DFT results

1. Sn3Ba (P63/mmc), compare: mixture: RPBE volume in RPBE 33.85 Å³ per atom, formation energy in RPBE -0.427 eV per atom [experimental value: volume = 30.93 Å³/atom (120 K, diffraction), formation enthalpy = -46.5 kcal/mol (298 K)]